Calculated properties

compound, symmetry, system, method, result, lab value
SnTiCd2O6, "R3, no. 146", -, PBEsol, lattice constant a 5.380 Å; lattice constant c 14.88 Å, -
KLaO2, R-3m, "Y substituting for La, 1 in 7", PBEsol, lattice constant a 3.653 Å; lattice constant c 18.53 Å; mean distance from the doped site to its 6 nearest neighbours 2.320 Å; change in volume per atom -1.939 %, -
Al4CuRu, "P4/nmm, no. 129", "Mn substitutional on Ru (Mn_Ru), 1 out of 4", PBE, lattice constant a 4.112 Å; lattice constant c 11.78 Å; mean distance from the doped site to its 8 nearest neighbours 2.551 Å; change in volume per atom 0.193 %, -
silver chromium disulfide, "R3m, no. 160", -, PBEsol, lattice constant a 3.475 Å; lattice constant c 20.00 Å, "a = 3.488, c = 20.414 Å (4 K, diffraction)"